First-principles data

[PET-MAD-S 1.6 (machine-learned potential)] FrK2Ag3Sb2 in R-3m: average volume per atom = 33.8 Å3/atom
[DFT (PBEsol)] Ti2IrSi2 in P4/mbm: average volume per atom = 14.4 Å3/atom
[hybrid DFT (HSE06)] MgZr3Ir2NiIn2 in Amm2: average volume per atom = 18.2 Å3/atom
[PET-MAD-S 1.6 (machine-learned potential)] Nb2VN3 in R32: average volume per atom = 10.2 Å3/atom
[hybrid DFT (HSE06)] Fe2Pd3Ni3 in Pmmm (remark: doubtful: it relaxed to a cell whose proportions differ from the given one's by over 8%): average volume per atom = 13.4 Å3/atom
[DFT (r2SCAN)] CuSb in P21/m: average volume per atom = 18.7 Å3/atom
[DFT (PBEsol)] wurtzite ZnS in P63mc, started as wurtzite: average volume per atom = 19.2 Å3/atom; vs expt.: volume = 19.81 Å³/atom (diffraction)
[HISS] Ta6W5Co in Immm: average volume per atom = 16.3 Å3/atom
[hybrid DFT (HSE06)] Pb2CdSnTe4 in R-3m: average volume per atom = 32.2 Å3/atom
[EAM (force field)] Pt2Ag5Au5 in Pmmm, -2% uniaxial deformation along [010]: average volume per atom = 16.3 Å3/atom
[DFT (r2SCAN)] TiMnFePt in Pmmm, +2.4% uniaxial deformation along [001] (remark: doubtful): average volume per atom = 14.2 Å3/atom
[HSE06+D3(BJ)] C2CuN2Se2 in C2/m: average volume per atom = 17.6 Å3/atom
[optB88-vdW] lithium hydroselenide (LiHSe) in Cc: average volume per atom = 18.5 Å3/atom
[DFT (r2SCAN)] Ca2FeN2 in C2/m (remark: not the ground state): average volume per atom = 15.2 Å3/atom
[PET-OMat-S (machine-learned potential)] Re4Fe2PtPd3 in P4mm: average volume per atom = 14.5 Å3/atom
[hybrid DFT (HSE06)] Al5Zn in Pmma: average volume per atom = 16.4 Å3/atom
[DFT (PBEsol)] In4Al2Sb3As3 in P-4m2, ε_biax = -2.4% in the (001) plane: average volume per atom = 28.8 Å3/atom
[PET-OMat-S (machine-learned potential)] Ir3Te4 in R-3m, +0.8% biaxial strain in the (11-20) plane: average volume per atom = 24.2 Å3/atom
[hybrid DFT (HSE06)] yttrium disilicide (YSi2) in C2/m: average volume per atom = 19.6 Å3/atom; vs expt.: YSi2 (P6/mmm): volume = 17.71 Å³/atom (diffraction)
[vdW-DF3-opt2] CsCl-type iron monosilicide, ε_biax = +0.5% in the (111) plane: average volume per atom = 10.3 Å3/atom
[DFT (PBEsol)] InFeRh4Al2 in P4/mmm (remark: not the ground state): average volume per atom = 13.9 Å3/atom
[PET-OMAD-S (machine-learned potential)] ordered Cu2PbSe0.5S0.5Te2 in Cm: average volume per atom = 26.9 Å3/atom
[hybrid DFT (HSE06)] B6As5Sb in Pm, ε_biax = -1% in the (100) plane: average volume per atom = 14.0 Å3/atom
[PET-OMAD-S (machine-learned potential)] GaAl5P5As in P3m1, ε_biax = -2.4% in the (0001) plane: average volume per atom = 20.1 Å3/atom
[DFT (PBEsol)] Ta3Pt2Ni in P21/m: average volume per atom = 15.9 Å3/atom
[DFT (PBEsol)] Pt2Ge2TeSe in P21: average volume per atom = 19.3 Å3/atom
[DFT (LDA)] ordered Mg0.5Cd0.5Se in P4/mmm: average volume per atom = 20.7 Å3/atom
[SOGGA] Ba2LuRuO6 in Fm-3m, starting from the Fm-3m structure: average volume per atom = 13.9 Å3/atom; vs expt.: volume = 14.15 Å³/atom (diffraction)
[DFT (PBEsol)] Pb4HgS5 in R-3m: average volume per atom = 24.5 Å3/atom
[DFT (r2SCAN)] ordered K0.4Na0.6Br in C2/m: average volume per atom = 30.7 Å3/atom
[DFT (PBEsol)] W2CoAg in Pmm2, 4 GPa: average volume per atom = 14.1 Å3/atom
[SevenNet-0 (machine-learned potential)] LaHfSbO6 in P312, ε_biax = +1% in the (11-20) plane: average volume per atom = 14.8 Å3/atom